Simulation summary

GaAlN2 in P4/mmm was studied in r2SCAN0, where its volume equals 8.7 Å3/atom.
hexagonal InGa2Sb3 in No. 186 was studied in r2SCAN+SOC, where its volume equals 31.0 Å3/atom.
tetragonal PtCuZn in No. 107 was studied in LDA, where its formation energy from the elements equals -0.30 eV per atom.
SrHgIn2Ge in I4mm was studied in HSE06, where its formation energy from the elements equals -0.33 eV per atom.
tetragonal InGa2P3 in No. 119 (-2.4% (001) biaxial strain) was studied in PBEsol+D3, where its theoretical min. direct gap equals 1.277 eV.
Within PET-MAD-S 1.6 (machine-learned potential), tetragonal Ag2CuSbSe4 in No. 121 is found to have a volume of 25.8 Å3/atom.
hexagonal SrCaOTe in No. 186 was studied in vdW-DF2, where its volume equals 29.9 Å3/atom.
Within PBEsol, cubic PdGa7 in No. 225 is found to have a formation energy from the elements of -0.09 eV per atom.
Within PBEsol, Mg2ZnPb3Se3Te3 in P31m is found to have a theoretical band gap of 0.70 eV.
Within HSE06, monoclinic ordered Pb2CdS1.5Se1.5 in No. 12 (+1.5% axial strain in the [010] direction) (remark: without LO-TO splitting) is found to have a highest-frequency Γ mode without LO–TO splitting of 206 cm-1.
Bi2Se3 in R-3c was studied in r2SCAN, where its lowest optical phonon frequency at Γ (imaginary shown as negative) equals 30.88 cm-1.
Within PBEsol, TaNbCo3Ag in R3m (on the lattice of TaNbCo3Cu) is found to have a theoretical band gap of 0.00 eV.
monoclinic Ga2Se2S in No. 8 was studied in evGW0@r2SCAN, where its theoretical min. direct gap equals 2.201 eV.
Within PBEsol, orthorhombic CaS2 in No. 71 is found to have a volume of 22.5 Å3/atom.
cubic Nb2FeMn in No. 225 was studied in MACE-MPA-0 (machine-learned potential), where its compression modulus equals 186 GPa.
Within rev-vdW-DF2, anti-ReO3-type Na3N is found to have a volume of 26.7 Å3/atom. As measured, it has a volume of 26.37 Å³/atom (293 K, diffraction).
Ba3Mg2ZnCu6 in C2/m was studied in PET-OMAD-S (machine-learned potential), where its volume equals 23.3 Å3/atom.
Within PBEsol, rhombohedral LuIn3GaN5 in No. 160 (remark: without LO-TO splitting) is found to have a highest-frequency Γ mode without LO–TO splitting of 654 cm-1.
Within r2SCAN, orthorhombic ordered Ga0.2Al0.8As in No. 44 is found to have a lattice parameter a of 4.017 Å, a lattice parameter b of 20.07 Å, a lattice constant c of 5.672 Å, a ρ_calc of 4.011 g/cc and a ⟨dNN⟩ of 2.457 Å.
Within Stillinger-Weber (force field), monoclinic ordered Cd0.5Hg0.5Se0.25S0.5Te0.25 in No. 6 (+1% axial strain in the [010] direction) (remark: without LO-TO splitting) is found to have a highest-frequency Γ mode without LO–TO splitting of 354 cm-1.
Within HSE06, cubic HfRuCoGa in No. 216 is found to have a compression modulus of 208 GPa.
Within r2SCAN, Rb2AuH in R-3m (on the lattice of Cs2AuH) is found to have a theoretical band gap of 2.53 eV.
4H-Ag in No. 194 (-1.2% axial strain in the [11-20] direction) was studied in TM (remark: doubtful), where its energy relative to the unstrained structure equals 0.961 meV/atom.
osbornite (TiN) (+1% (001) biaxial strain) was studied in r2SCAN+D3(BJ), where its in-plane ρλ product equals 6.097 10⁻¹⁶ Ω m², its ρλ figure of merit for c-axis transport equals 5.961 10⁻¹⁶ Ω m², its energy relative to the unstrained structure equals 4.250 meV/atom and its average in-plane stress (tensile positive) equals 6.938 GPa.